| crystal | space group | case | functional | remark | result | observed |
|---|---|---|---|---|---|---|
| AgAuZnSiSe4 | I-4 | - | r2SCAN-L | - | enthalpy of formation -0.31 eV per atom | - |
| CdRuPdIn | F-43m | on the lattice of MgRuPdIn | DFT (PBEsol) | - | DOS within ~0.2 eV of EF 0.421 states/eV per atom; ⟨vF⟩ 5.163 10⁵ m/s | - |
| Pb6S2Se3Te | C2/m | - | DFT (PBEsol) | doubtful: the gap is so narrow that the bands may be inverted | directional harmonic mean hole mass ⟨1/mh*⟩⁻¹ 0.103 m_0 | - |
| Rb2Cd2F4BrCl | I4mm | - | DFT (PBEsol) | - | cell volume per atom 23.3 Å^3/atom | - |
| NbAu2 | Immm | - | DFT (PBEsol) | - | minimum optical phonon frequency ω_min at the Γ point (imaginary modes negative) 85.94 cm^-1 | - |
| LuScTi4Co6 | I4/mmm | at 7.5 GPa | MACE-MPA-0 (machine-learned potential) | - | cell volume per atom 13.5 Å^3/atom | - |
| δ-tungsten carbide | - | -3% biaxial strain in the (11-20) plane | HSE06 hybrid DFT | - | cell volume per atom 9.9 Å^3/atom | unstrained WC (P-6m2): volume 10.32 Å³/atom (diffraction) |
| stannite CuMn2InSe4 | - | -2.25% biaxial strain in the (001) plane | r2SCAN meta-GGA | - | cell volume per atom 24.3 Å^3/atom | - |
| AgCd2AlTe4 | I-42m | +3% biaxial strain in the (001) plane, other dimensions held | DFT (PBEsol) | without LO-TO splitting | top zone-centre optical mode 276 cm^-1 | - |
| La2PtSe | R-3m | - | r2SCAN meta-GGA | - | ρ(300 K) 61.9 uOhm cm | - |
| B3GaAlSb5 | R3m | - | r2SCAN+SOC | - | DOS within ~0.2 eV of EF 0.051 states/eV per atom | - |
| Ru4Al3Sn | Pmmm | - | DFT (PBEsol) | - | bulk modulus 216 GPa | - |
| In4GaPSb4 | R3m | - | PET-OMAD-S (machine-learned potential) | - | enthalpy of formation -0.07 eV per atom | - |
| V2Al3 | P-1 | - | HSE06 hybrid DFT | - | computed band gap 0.00 eV | - |
| Y2ZrN3 | P-3m1 | at 8 GPa | PET-OMAD-S (machine-learned potential) | - | minimum optical phonon frequency ω_min at the Γ point (imaginary modes negative) 149.2 cm^-1 | - |
| MgAgCu | P4/nmm | - | r2SCAN meta-GGA | - | lattice parameter along the a axis 3.076 Å; cell length c 10.02 Å; crystallographic density Dx 6.855 g cm⁻³; avg. NN distance rNN 2.681 Å | - |
| TaVSi2P2 | P4mm | - | HSE06 hybrid DFT | - | DOS within ~0.2 eV of EF 0.153 states/eV per atom | - |
| CsAgF2 | R-3m | - | PET-MAD-S 1.6+D3(BJ) (machine-learned potential) | - | elastic stiffness coefficient c11 18.08 GPa; elastic stiffness coefficient c12 11.18 GPa; elastic stiffness coefficient c13 21.46 GPa; elastic stiffness coefficient c33 53.54 GPa; elastic stiffness coefficient c44 -0.33 GPa | - |
| LiTaOsGe | F-43m | - | DFT (PBEsol) | - | minimum optical phonon frequency ω_min at the Γ point (imaginary modes negative) 174.2 cm^-1; ε∞ (isotropic average) 21.48; directionally averaged long-wavelength refractive index 4.635; refractive index difference ne − no 0.000 | - |
| Hg5S3Te2 | Imm2 | on the lattice of Cd5S3Te2 | r2SCAN meta-GGA | - | avg. NN distance rNN 2.597 Å; average Hg-site bond length (4 nearest neighbors) 2.668 Å | - |
| InAl2N3 | P3m1 | +1% uniaxial strain along [0001] | DFT (PBEsol) | - | cell volume per atom 12.1 Å^3/atom | - |
| Co4Zn | I4/m | at 16 GPa | PBEsol+DMFT | - | largest screened d-shell local moment in the paramagnetic phase 0.621 μB; largest instantaneous d-shell magnetic moment 1.530 μB; quasi-particle mass in units of the bare band mass 2.037 | - |
| NaYSeTe | R3m | - | PET-MAD-S 1.6+D3(BJ) (machine-learned potential) | - | minimum optical phonon frequency ω_min at the Γ point (imaginary modes negative) 108.0 cm^-1 | - |
| Cd6TiO8 | Fm-3m | - | r2SCAN+D3(BJ) | - | average electron effective mass 0.23 m_0 | - |
| MoFe5 | C2/m | on the lattice of MoCr5 | r2SCAN meta-GGA | doubtful | computed band gap 0.00 eV | - |
| RbK2TeH | P4/mmm | - | MACE-MPA-0 (machine-learned potential) | - | elastic stiffness coefficient c44 9.12 GPa; Hill-averaged Poisson ratio 0.211; longitudinal acoustic velocity (polycrystalline average) 3.402 km s⁻¹; polycrystalline transverse sound velocity 2.058 km s⁻¹; Debye temperature (elastic) 213.2 K | - |
| Li2GaAlSe2S2 | C2 | - | HSE06 hybrid DFT | without LO-TO splitting | top zone-centre optical mode 445 cm^-1 | - |
| NaLiNb2S4 | P-3m1 | - | DFT-LDA | without LO-TO splitting | top zone-centre optical mode 436 cm^-1 | - |
| YScCu6 | P4/mmm | on the lattice of YScZn6 | r2SCAN meta-GGA | - | avg. NN distance rNN 2.736 Å; mean first-shell distance ⟨R⟩ for the Cu site 2.956 Å | - |
| Ga3BN4 | P-43m | - | PET-OMAD-S (machine-learned potential) | - | cell volume per atom 9.8 Å^3/atom | - |
| MgZn3S4 | P3m1 | - | r2SCAN meta-GGA | - | lattice parameter along the a axis 3.854 Å; cell length c 12.64 Å; crystallographic density Dx 3.561 g cm⁻³; avg. NN distance rNN 2.345 Å | - |
| BiCuO4 | Cmmm | +1% biaxial strain in the (001) plane | PET-OMat-S (machine-learned potential) | without LO-TO splitting | top zone-centre optical mode 523 cm^-1 | - |